{"compound": "VTi2O5", "space_group": "C2/c", "method": "DFT-r2SCAN", "bulk modulus [GPa]": 197, "shear modulus [GPa]": 88, "Young's modulus [GPa]": 230}
{"compound": "WNiO4", "space_group": "P2/c", "measured": "bulk modulus = 137 GPa (monoclinic wolframite, powder, high-pressure synchrotron XRD)", "method": "DFT-r2SCAN", "bulk modulus [GPa]": 175, "shear modulus [GPa]": 75, "Young's modulus [GPa]": 196}